DFT results

- Ti12Sn3O30(NO2) (C2), (110) surface: r2SCAN (remark: may be polar) surface energy γ 1.1 J m-2
- CuRh₂O₄ (I4₁/amd, #141): r2SCAN ρ_calc 7.27 g/cm^3, energy relative to competing phases 19 meV per atom, crystal binding energy relative to isolated atoms 4.59 eV atom⁻¹, N(EF) 0.33 per eV per atom
- (121)-oriented Mg₂Si₅N₈ surface (P2₁, #4): r2SCAN surface energy γ 2.2 J m-2
- Cu2Al2Se3S (C2): HSE06 calculated energy band gap 2.5 eV
- (100)-oriented Li₂Fe₂W₃O₁₂ surface (Pbcn, #60): r2SCAN E_ads of H₂O (this calculation's functional) -0.60 eV
- BaYCuTe₃ (Cmcm, #63): an optimally tuned hybrid (PBE-based, with a spin-orbit correction) calculated smallest vertical gap minus fundamental gap at the optimally tuned hybrid level 0.41 eV
- (210)-oriented half-Heusler ZrRhSb surface: r²SCAN+rVV10 (remark: may be polar) surface energy γ 2.1 J m-2
- (131)-oriented Ac₃InS₆ surface (Cmc2₁, #36): r²SCAN+rVV10 surface energy γ 0.7 J m-2
- DyMg3 (Fm-3m), interstitial H: r2SCAN (remark: 4f moments left out) H binding energy (one added atom) 0.21 eV, relaxation volume of one H interstitial 0.5 Å^3, Δμ_tot of the cell upon incorporation of a single H atom 0.00 μB
- Y₃CoRh (P2₁/m, #11): r2SCAN (remark: the magnetic order is undecided) net spin moment 0.0 μ_B/atom
- ZnWN2 (P63mc): HSE06 calculated lowest direct bandgap 1.95 eV
- Cu8Au (I4/mmm): r2SCAN B0 163 GPa
- Li₄Sr₃Si₂N₆ (C2/m, #12): r2SCAN ρ_calc 3.91 g/cm^3, energy relative to competing phases -17 meV per atom, crystal binding energy relative to isolated atoms 4.39 eV atom⁻¹
- (11-20)-oriented LuFe₄B surface (P6/mmm, #191): r2SCAN surface energy γ 2.4 J m-2
- Bi₁₂SnO₂₀ (I23, #197), point defect Mn_Sn: the study of a defect in HSE06 (with r²SCAN's lattice and size correction) EC − ED (HSE06) 1.65 eV, acceptor transition level of the defect above the valence band maximum (HSE06) 1.97 eV, ionisation energy of the defect's deepest level with respect to the nearer band edge (HSE06) 1.65 eV
- MgZn4Te5 (P3m1): the study of doping limits (r²SCAN, against HSE06's band edges) n-type doping limit below the conduction band minimum 0.29 eV
- BeIn₁₆Ge₇Te₃₂ (I-4, #82): PBEsol atomic volume 35 Å³ per atom
- MgZr2O5 (Cmcm): r2SCAN equilibrium crystal shape (ECS) elongation 1.13, particle flatness (Wulff model) 1.15, dominant facet family's share of the equilibrium crystal shape (ECS) area 47 %, area-weighted mean surface energy from the Wulff construction 1.04 J m-2, formation energy at a particle size of 5 nm -3.375 eV atom⁻¹, Wulff shape sphericity Ψ 0.87
- (1-10)-oriented Si₂₄TeSe₄₇ surface (P1, #1): r²SCAN+rVV10 surface energy γ 0.1 J m-2
- Nb4GeC3 (P63/mmc): r2SCAN enthalpy of formation -0.6 eV atom⁻¹
- BiSbTe₃ (R3m, #160), point defect Feᵢ: the study of a defect (r²SCAN+rVV10, against HSE06's band edges) defect formation energy for a midgap Fermi level, minimized over the allowed atomic chemical potentials 1.31 eV, interstitial formation energy at mid-gap (elemental reference) 1.31 eV
- Rb₂LiVO₄ (Cmc2₁, #36): HSE06 calculated energy band gap 5.6 eV; vs experiment: optical gap 3.8 eV (at an unstated temperature, by diffuse reflectance, on a polycrystalline sample)
- ordered Zr₁.₅Ti₀.₅Cu (Fd-3m, #227): r2SCAN enthalpy of formation -0.1 eV atom⁻¹
- Rb2SiS3 (C2/m), (11-1) surface: r2SCAN non-dissociative H₂ adsorption energy with the r2SCAN functional -0.06 eV
- Y₂Cu₂Zn (Immm, #71): r²SCAN+rVV10 atomic volume 19 Å³ per atom
- Ca₇Ce₈Re₈CuH₄₈ (R3m, #160): r2SCAN enthalpy of formation -0.6 eV atom⁻¹
- (111)-oriented Cr₃RhN surface (Pm-3m, #221): r2SCAN electron work function 4.9 eV
- Ba₆Au₃Sb (Amm2, #38): r2SCAN net spin moment 0.0 μ_B/atom
- bromotrifluoromethane (Cmc2₁, #36): DD-RSH-CAM with spin-orbit coupling calculated energy band gap 9.4 eV
- Sr₃MgTe₄ (P4/mmm, #123): r²SCAN+rVV10 net spin moment 0.0 μ_B/atom
- (101)-oriented Ca₂Cu₃Ge₅ surface (Ibam, #72): r2SCAN surface energy γ 0.7 J m-2
- Sn₄Sb₂P (R-3m, #166): r²SCAN+rVV10 ρ_calc 6.58 g/cm^3, energy relative to competing phases 24 meV per atom, crystal binding energy relative to isolated atoms 3.29 eV atom⁻¹, N(EF) 0.30 per eV per atom